Computed values

Formula, Space group, System, lab value, Theory, Result
AlBNP, Pmm2, -1% biaxial strain in the (010) plane, -, HSE06, min. optical phonon freq. at Γ (imag. as negative) 285.5 1/cm
tetragonal perovskite strontium hafnium oxide, -, +1.5% isotropic strain within the (110) plane, -, GGA-PBEsol, atomic volume 13.8 Å³ per atom
B2 cobalt monoaluminide, No. 221, -, -, LDA, atomic volume 10.9 Å³ per atom
Y3SbTe2, No. 164, -, -, GGA-PBEsol, ρ0λ within the basal plane 14.94 10⁻¹⁶ Ω m²; ρλ along the c-axis 16.12 10⁻¹⁶ Ω m²; Poisson's ratio νH in the Hill approximation 0.296; polycrystalline P-wave velocity 4.167 km s⁻¹; transverse sound velocity vt of the polycrystalline aggregate 2.245 km s⁻¹; θD from the mean sound velocity 244.8 K
GaPtYCa, No. 38, -, -, PET-OMAD-S (machine-learned potential), formation energy per atom -0.81 eV atom⁻¹
AlSnRbF6, No. 1, -, -, HSE06+BSE, binding energy of the first direct exciton 1.403 eV; lowest bright exciton energy 4.733 eV; n(589 nm) with excitonic effects 1.712
Ta2Se, No. 129, -, volume 18.67 Å³/atom (diffraction), LDA, atomic volume 17.9 Å³ per atom
Zn2Au2Cs2TeSe3, No. 8, -, -, GGA-PBEsol, direction-averaged optical dielectric constant 6.451; long-wavelength refractive index n∞ averaged over polarisation directions 2.540